Simulation summary

Mg2CdZn2Se5(100) surface (I-4m2) (4.1 Å film) was studied in r²SCAN-L, where its calculated direct gap Eg,dir equals 2.519 eV.
Within r²SCAN+D3(BJ), the (010) surface of ZnGePAs (Cc) (15.7 Å film) is found to have a calculated direct gap Eg,dir of 1.291 eV.
LaY2ScO6(010) surface (Cm) (3.7 Å film) was studied in hybrid DFT (HSE06), where its calculated direct gap Eg,dir equals 4.455 eV.
Within HISS+SOC, Sr2CdPAs(110) surface (Cmc2_1) (12.6 Å film) is found to have a calculated direct gap Eg,dir of 1.301 eV.
InGa4P2As3(100) surface (I-4m2) (8.0 Å film) was studied in HISS, where its calculated direct gap Eg,dir equals 2.241 eV.
RbLiZnO2 (C2/m) was studied in HSE03, where its calculated direct gap Eg,dir equals 3.577 eV and its reciprocal of the direction-averaged inverse hole effective mass equals 1.538 m0.
Within DFT-PBEsol, CsKO(001) surface (C2/m) (13.5 Å film) is found to have a calculated direct gap Eg,dir of 0.728 eV.
Pb2SnS2Te(10-10) surface (P-3m1) (14.8 Å film) was studied in DFT-PBEsol, where its calculated direct gap Eg,dir equals 0.673 eV.
The (100) surface of ZrNbNO3 (P21) (14.9 Å film) was studied in hybrid DFT (HSE06), where its calculated direct gap Eg,dir equals 3.875 eV.
The (100) surface of Ba2CaS3 (Immm) (8.6 Å film) was studied in DFT (r2SCAN), where its calculated direct gap Eg,dir equals 2.676 eV.
Within DFT (r2SCAN), the (010) surface of RbKSe5 (Cm) (21.0 Å film) is found to have a calculated direct gap Eg,dir of 1.038 eV.
CdC4N2H4Cl2 (C2/m) was studied in hybrid DFT (HSE06), where its calculated direct gap Eg,dir equals 4.198 eV.
Cs2KI3(11-20) surface (P-3m1) (5.2 Å film) was studied in HSE12s, where its calculated direct gap Eg,dir equals 4.646 eV.
The (11-20) surface of Ga4AlP3As2 (R3m) (7.8 Å film) was studied in r²SCAN+SOC, where its calculated direct gap Eg,dir equals 1.803 eV.
NbS2F2 (P-1) was studied in DFT (LDA), where its calculated direct gap Eg,dir equals 1.729 eV.
PbSnSSe(10-10) surface (R-3m) (4.8 Å film) was studied in rMS-RPBEl (remark: doubtful: a label or description may not fit the structure that was computed), where its calculated direct gap Eg,dir equals 0.759 eV.
MgBeSe2 (I-42d) was studied in MS1, where its calculated direct gap Eg,dir equals 3.380 eV.
Within hybrid DFT (HSE06), ordered Hg0.5Zn0.5Te (Pna2_1) is found to have a calculated direct gap Eg,dir of 0.998 eV.
Within DFT (r2SCAN), the (010) facet of barium trisulfide (BaS3) (Aea2) (8.6 Å film) is found to have a calculated direct gap Eg,dir of 1.841 eV. Measurements on BaS3 (P-421m) find an optical gap of 2.6 eV (give or take 0.1, at room temperature, from a Tauc plot of transmittance, on a polycrystalline film).
Within HSE06+D3, a sheet of Al2B4N5P (R3) (2 layers) is found to have a calculated direct gap Eg,dir of 2.032 eV.
BaThSb2(11-20) surface (R-3m) (4.6 Å film) was studied in hybrid DFT (HSE06), where its calculated direct gap Eg,dir equals 1.714 eV.
PtGeTe(001) surface (P2_13) (9.4 Å film) was studied in EV93 (remark: doubtful: the gap is so narrow that the bands may be crossed or inverted), where its calculated direct gap Eg,dir equals 0.231 eV.
Cd4ZnSTe4 (R3m) was studied in vdW-DF2 (remark: doubtful: the gap is so narrow that the bands may be crossed or inverted), where its calculated direct gap Eg,dir equals 0.113 eV.
Within hybrid DFT (HSE06), ordered In0.4Al0.6N(100) surface (C2) (7.3 Å film) is found to have a calculated direct gap Eg,dir of 1.591 eV.